| Compound | Symmetry | System | Theory | Remark | Result | experiment |
|---|---|---|---|---|---|---|
| orthorhombic Ba3Ti2SnO9 | Cmmm | -2% biaxial strain parallel to (001) | PBE | - | maximum distance from Ti to its first-shell neighbors 2.075 Å; εzz (z normal to the (001) plane) 1.517 % | - |
| tetragonal AgAuO | P4/mmm | under an applied pressure of 2.5 GPa | PW91 | - | electronic density of states near the Fermi level (within about 0.2 eV) 0.230 states/eV per atom; mean magnitude of the group velocity on the Fermi surface 7.676 10⁵ m/s | - |
| trigonal Y3ScIn4Ga4N12 | P3m1 | - | PBE | - | average electron effective mass 0.17 m_0 | - |
| trigonal Zn3S2Se | P3m1 | - | PBE | - | atomic volume 21 Å³/atom | - |
| orthorhombic Pt3HgO6 | Cmmm | - | r2SCAN | doubtful: the gap is so narrow that the bands may be inverted | directional harmonic mean hole mass ⟨1/mh*⟩⁻¹ 0.571 m_0 | - |
| hexagonal Ca3Ag3P2Bi | P-6 | - | PBEsol | doubtful | shear modulus (VRH average) 40.45 GPa; Hill-averaged Young's modulus 102.0 GPa; second-order elastic constant C11 121.3 GPa; second-order elastic constant C12 45.29 GPa; second-order elastic constant C13 45.86 GPa; second-order elastic constant C33 123.1 GPa | - |
| TiS2 | P-3m1 | - | LDA | - | electronic density of states near the Fermi level (within about 0.2 eV) 0.208 states/eV per atom; mean magnitude of the group velocity on the Fermi surface 3.584 10⁵ m/s; shear modulus (VRH average) 38.95 GPa; Hill-averaged Young's modulus 93.25 GPa; second-order elastic constant C11 158.5 GPa; second-order elastic constant C12 31.67 GPa | - |
| tetragonal Hf3TiO8 | I-42m | - | PBE | - | calculated minimum vertical band gap 3.547 eV | - |
| O3-type NaCrS2 | - | - | vdW-DF-cx | - | magnetic moment per atom 0.8 μB per atom | - |
| zinc blende AlP | F-43m | uniaxial strain ε = +3.6% along [110] | PET-OMat-S+D3(BJ) (machine-learned potential) | - | minimum optical phonon frequency ω_min at the Γ point (imaginary modes negative) 429.4 cm^-1 | - |
| CrReO6 | P4mm | - | PBEsol | - | electronic density of states near the Fermi level (within about 0.2 eV) 0.267 states/eV per atom | - |
| zinc blende CuCl | - | ε = +4.5% along [110], all other strain components zero | PBE | without LO-TO splitting | highest optical phonon frequency at Γ 109 cm^-1 | unstrained CuCl (F-43m): highest zone-centre phonon 173 cm⁻¹ (single crystal, 80 K, Raman) |
| trigonal Hf3Ti3C4 | P3m1 | - | PBE | doubtful: it includes the strain energy of another functional's geometry | formation energy per atom -0.7 eV/atom | - |
| Ni4PtSi3 | R3 | - | RPBE | - | formation energy per atom -0.4 eV/atom | - |
| WMoTe4 | - | two-dimensional structure, in-plane εxx = εyy = +0.75% | PBE | - | workfunction 4.4 eV | - |
| CuAu-ordered Ga2PAs | - | - | LDA | - | atomic volume 21 Å³/atom | - |
| tetragonal SrBaF4 | P4/mmm | - | PBE | - | second-order elastic constant C33 103.0 GPa; second-order elastic constant C44 24.57 GPa; Hill-averaged Poisson ratio 0.301; longitudinal wave velocity of the polycrystalline aggregate 4.613 km/s; transverse sound velocity vt of the polycrystalline aggregate 2.462 km/s; elastic-constant Debye temperature TD 308.4 K | - |
| orthorhombic CoPdF4 | Cmmm | - | PBE | - | atomic volume 13 Å³/atom | - |
| monoclinic GeSiS2Se2 | C2 | uniaxial strain ε = +1% along [001] | HSE06@PBE | - | calculated minimum vertical band gap 2.695 eV | - |
| monoclinic TiNbGeSi3 | C2 | uniaxial strain ε = +0.5% along [100] | PBE | doubtful: it includes the strain energy of another functional's geometry | strain energy -1.208 meV atom⁻¹ | - |
| trigonal Al2NP | P3m1 | - | r2SCAN | - | minimum optical phonon frequency ω_min at the Γ point (imaginary modes negative) 158.4 cm^-1 | - |
| trigonal InGaP2 | P3m1 | [11-20], [1-100] shear strain component = +3% | GFN1-xTB (tight binding) | without LO-TO splitting | highest optical phonon frequency at Γ 342 cm^-1 | unstrained InGaP2 (alloy, F-43m): highest zone-centre phonon 372 cm⁻¹ (infrared transmission) |
| cubic VB | Fm-3m | - | LDA | - | density of states at the Fermi level 0.266 states/eV per atom; mean magnitude of the group velocity on the Fermi surface 4.351 10⁵ m/s; shear modulus (VRH average) 158.6 GPa; Hill-averaged Young's modulus 395.5 GPa; second-order elastic constant C11 619.0 GPa; second-order elastic constant C12 81.41 GPa | - |
| trigonal CaNbAsO6 | P312 | - | PBE | - | bulk elastic modulus 104 GPa | - |
| trigonal TiSi2C3 | P3m1 | uniaxial strain ε = +2% along [0001] | PET-OMat-S (machine-learned potential) | - | strain energy 4.929 meV atom⁻¹; applied uniaxial stress (σ > 0 for tension) 7.061 GPa | - |
| As2Te3 | - | two-dimensional structure, in-plane εxx = εyy = +4.8% | HSE06@PBE | - | conduction band minimum below the vacuum level 4.6 eV | - |
| trigonal Ga3Al3P5As | P3m1 | +0.5% biaxial strain parallel to (0001) | rSCAN | - | directional harmonic mean hole mass ⟨1/mh*⟩⁻¹ 0.362 m_0 | - |
| tetragonal LuNbO4 | P-4m2 | - | SevenNet-0+D3(BJ) (machine-learned potential) | - | atomic volume 11 Å³/atom | - |
| orthorhombic GeSiO4 | Cmmm | - | PBE | - | D_calc 5.141 g/cm3; mean NN distance 1.823 Å; lattice parameter a 6.126 Å; length of lattice vector b 6.202 Å; lattice constant c 2.801 Å; Ge-site bond length averaged over the 6 nearest neighbours 1.900 Å | - |
| fluorite-type TiH2 | - | uniaxial strain ε = +1.2% along [111] | PBEsol | - | electronic density of states near the Fermi level (within about 0.2 eV) 0.544 states/eV per atom; mean magnitude of the group velocity on the Fermi surface 1.893 10⁵ m/s; strain energy -0.268 meV atom⁻¹; applied uniaxial stress (σ > 0 for tension) -0.433 GPa | - |
| hexagonal WC | P6_3mc | at the lattice parameters of WN | PET-MAD-S 1.6 (machine-learned potential) | - | bulk elastic modulus 330 GPa | unstrained WC (P-6m2): bulk modulus 384 GPa (multi-anvil XRD equation of state) |
| rhombohedral MnB2VO6 | R-3 | [11-20], [1-100] shear strain component = +3.38% | vdW-DF-C09 | - | magnetic moment per atom 0.6 μB per atom | - |